DFT results

RPBE run on BaSrHfTiO₆ [F-43m], -1.6% biaxial strain in the (001) plane finished: computed smallest direct gap = 2.521 eV
GW (G0W0 from PBEsol) run on BiScO3 [P4mm], at 5 GPa finished: computed smallest direct gap = 3.233 eV
r2SCAN run on K₃Bi (potassium bismuthide) [P6₃/mmc] finished: computed smallest direct gap = 0.601 eV
HSE06@PBE run on wurtzite ZnSe [P63mc] finished: computed smallest direct gap = 2.171 eV; vs expt.: band gap 2.8 eV (wurtzite, 0 K, direct)
HSE06 run on SnSi3O8 [P3m1], on the lattice of GeSi3O8 finished: computed smallest direct gap = 5.640 eV
PBE run on ZnSiO₃ (zinc metasilicate) [C2/m] finished: computed smallest direct gap = 2.944 eV
PBE0 run on Sr₂HfSnO₆ [I4/m], on the lattice of Sr2TiSnO6 finished: computed smallest direct gap = 7.365 eV
PBEsol run on Pb4Se3Te [C2/m] finished: computed smallest direct gap = 0.304 eV
GW (G0W0 from PBE) run on Mo2Se3Te [P3m1] finished: computed smallest direct gap = 1.479 eV; vs expt.: Mo2Se3Te (alloy, P63/mmc): optical gap 1.42 eV (1 layer, photoluminescence peak)
PBE run on HfZrN₂F₂ [P-4m2] finished: computed smallest direct gap = 3.683 eV
HSE06@PBE run on BeBr₂ (beryllium bromide) [Ibam], +3% uniaxial strain along [001] finished: computed smallest direct gap = 6.538 eV
HSE06@PBE run on ordered In₀.₅Ga₀.₅N [Pmn2₁], -2% uniaxial strain along [010] finished: computed smallest direct gap = 1.351 eV; vs expt.: In0.5Ga0.5N (alloy, wurtzite, P63mc): band gap 1.75 eV (film, 295 K, optical absorption)
PBEsol run on BaSrTi₂O₆ (BST50) [Fm-3m], -1.5% uniaxial strain along [111] finished: computed smallest direct gap = 1.779 eV; vs expt.: BaSrTi2O6 (alloy, Pm-3m): smallest direct gap 3.96 eV (film, optical transmittance)
PBEsol run on Ba2ScTaO6 [Pmm2], -1.5% uniaxial strain along [100] finished: computed smallest direct gap = 1.349 eV; vs expt.: unstrained Ba2ScTaO6 (Fm-3m): band gap 4.66 eV (powder, diffuse reflectance)
r2SCAN run on MgCdSn₂O₆ [R3] finished: computed smallest direct gap = 2.355 eV
GLLB-SC run on In₂Te₅ (diindium pentatelluride) [I4/m], +1.5% uniaxial strain along [001] finished: computed smallest direct gap = 1.418 eV
HSE06@PBE run on CsRbHfF₆ [P3m1], +2% uniaxial strain along [11-20] finished: computed smallest direct gap = 9.173 eV
revPBE run on LaNbO₄ (lanthanum niobate) [P-4m2] finished: computed smallest direct gap = 1.971 eV; vs expt.: LaNbO4 (monoclinic fergusonite, C2/c): band gap 4.35 eV (powder, UV-vis diffuse reflectance)
GW (G0W0 from PBEsol) run on Ti₂Pt₂SiGe [P-4m2] finished: computed smallest direct gap = 1.295 eV
LDA (VWN) run on rutile-type silica finished: computed smallest direct gap = 5.350 eV; vs expt.: optical gap 8.75 eV (single crystal, 290 K, optical absorption threshold)
r2SCAN run on LaTaO₄ (lanthanum tantalate) [P-4m2], on the lattice of YTaO4 finished: computed smallest direct gap = 2.268 eV
HSE06@PBE run on HfSSe, two-dimensional structure finished: computed smallest direct gap = 2.622 eV
r2SCAN+D3(BJ) run on Ga2TeSe [P3m1], +2.4% biaxial strain in the (0001) plane finished: computed smallest direct gap = 0.199 eV; vs expt.: GaTe0.5Se0.5 (alloy, monoclinic, C2/m): band gap 1.8 eV (nanostructure, photoluminescence)
HSE06@PBE run on B1 lithium chloride, -0.8% uniaxial strain along [001] finished: computed smallest direct gap = 7.896 eV; vs expt.: unstrained LiCl (rock salt, Fm-3m): band gap 9.4 eV (mostly low-temperature values)
PBE0@PBE run on ordered MgI₀.₅Br₁.₅, two-dimensional structure finished: computed smallest direct gap = 5.319 eV
r2SCAN run on arsenopyrite iron arsenic sulfide finished: computed smallest direct gap = 1.093 eV; vs expt.: band gap 0.78 eV
PBEsol run on ScGaAl2O6 [P-3m1], on the lattice of ScInAl2O6 finished: computed smallest direct gap = 2.814 eV
PBEsol run on ordered In₀.₅Al₀.₅Sb [P-4m2] finished: computed smallest direct gap = 0.483 eV
HSE06@PBE run on Li₂HfMoO₆ [R3] finished: computed smallest direct gap = 4.429 eV
PBE0@PBE run on cesium silver indium chloride double perovskite, at 2 GPa finished: computed smallest direct gap = 3.057 eV
PBEsol run on TlGeI3 [R3m] finished: computed smallest direct gap = 0.464 eV
HSE06@PBE run on LiBiCl4, sheet, -1.5% biaxial strain in its plane finished: computed smallest direct gap = 4.163 eV